Simulation summary

| crystal | symmetry | system | functional | remark | result | lab value |
|---|---|---|---|---|---|---|
| L10 TiGa | - | P = 3 GPa | DFT (PBE) | - | a 2.792 Å; lattice parameter c 3.940 Å; ρ 6.358 g cm⁻³; mean nearest-neighbour (NN) spacing 2.789 Å; mean bond length between the Ti site and its 12 nearest neighbours 2.790 Å | - |
| Mg3Mn4O7 | Immm | -3.6% biaxial strain in the (100) plane | rigid-ion Morse (force field) | - | atomic volume 10 A^3/atom | - |
| Sc2InAlO6 | R3 | biaxially strained by +2% in the (0001) plane, cell otherwise fixed | DFT (PBE) | - | average electron effective mass 0.44 m0 | - |
| W2Mo2S7Se | Cm | - | PET-OMat-S+D3(BJ) (machine-learned potential) | - | bulk modulus K 58 GPa | - |
| Mn8Fe4B | Fd-3m | - | DFT (PBE) | - | atomic volume 12 A^3/atom | - |
| HfTi3O8 | P-4m2 | - | hybrid DFT (HSE06) | - | calculated minimum direct band gap 3.616 eV | - |
| In2AsSb | P-4m2 | - | PET-OMAD-S+D3(BJ) (machine-learned potential) | - | second-order elastic constant C44 29.79 GPa; VRH Poisson's ratio 0.314; Vickers hardness (empirical model) 3.379 GPa; isotropic aggregate V_P 3.754 km/s; transverse elastic wave velocity in the polycrystal 1.957 km/s; θ_D from elastic constants 209.1 K | - |
| Ga3AlN4 | Pm | - | DFT (PBEsol) | - | atomic volume 11 A^3/atom | - |
| manganese gallium nitride | Pm-3m | antiferromagnetic order between adjacent (111) planes | DFT (PBE) | - | atomic volume 11 A^3/atom | Mn3GaN (Pm-3m): volume = 11.85 Å³/atom (diffraction) |
| Ga2CS | P3m1 | - | PET-OMAD-S (machine-learned potential) | without LO-TO splitting | top zone-centre optical mode 615 1/cm | - |
| arsenic selenide | - | two-dimensional structure, uniaxially strained in-plane by -1.2%, normal to a shortest lattice vector | DFT (PBE) | - | lateral strain ε_lat (in-plane) 0.163 % | - |
| TaNbP2 | Cm | - | DFT (PBEsol) | - | shortest Ta nearest-neighbour distance 2.514 Å; maximum first-shell bond length around tantalum 2.526 Å | - |
| PbSi | I-4m2 | - | DFT (PBE) | - | ΔH_f 0.6 eV/atom | - |
| TaSi2C3 | Imm2 | +2% biaxial strain in the (001) plane | optB88-vdW | - | electronic density of states near the Fermi level (within about 0.2 eV) 0.228 states/eV per atom | - |
| Hf3Zr2C2N3 | R3m | +1.6% isotropic strain within the (0001) plane | PW91 | - | calculated electronic band gap 0.0 eV | - |
| CsCl-type LaZn | - | - | DFT (PBE) | - | atomic volume 27 A^3/atom | volume = 26.37 Å³/atom (diffraction) |
| TeMoO6 | P4mm | - | DFT (PBE) | without LO-TO splitting | top zone-centre optical mode 923 1/cm | - |
| CdMgSSe | P3m1 | +0.5% strain applied along the [1-100] axis | hybrid DFT (HSE06) | - | calculated minimum direct band gap 2.158 eV | - |
| stannite-type Cu2HgSiTe4 | - | -3.6% isotropic strain within the (001) plane | DFT (PBEsol) | doubtful: the gap is so narrow that the bands may be crossed or inverted | calculated minimum direct band gap 0.169 eV | - |
| InAlN2 | P3m1 | -1.5% strain applied along the [0001] axis | DFT (r2SCAN) | - | harmonic mean of the directional hole effective masses 0.558 m0 | - |
| InSi2TaO8 | I-4m2 | - | HSE06@PBE | - | calculated electronic band gap 5.6 eV | - |
| CsRbSn2Br6 | P4/mmm | - | PBE+D3(BJ) | - | harmonic mean of the directional hole effective masses 0.070 m0 | - |
| Pd2BiSn | P-6m2 | - | LAK | - | DOS at the Fermi level 0.391 states/eV per atom; mean magnitude of the group velocity on the Fermi surface 8.368 10⁵ m/s | - |
| LaRh2Ge2 | I4/mmm | - | MACE-MPA-0 (machine-learned potential) | - | ΔH_f -0.9 eV/atom | - |